formula  symmetry  theory  result  experiment
Hf2InC MAX phase  P63/mmc, #194  r²SCAN+rVV10  lattice constant a 3.304 angstrom; length of lattice vector c 14.730 angstrom  a = 3.3, c = 14.73 Å (MAX phase)
Cd1 Cs1 Te3 Tm1  Cmcm, #63  HSEsol  lattice constant a 4.433 angstrom; unit cell dimension b 16.854 angstrom; length of lattice vector c 11.590 angstrom  a = 4.457, b = 16.824, c = 11.696 Å (293 K, diffraction, on the paper's own axes)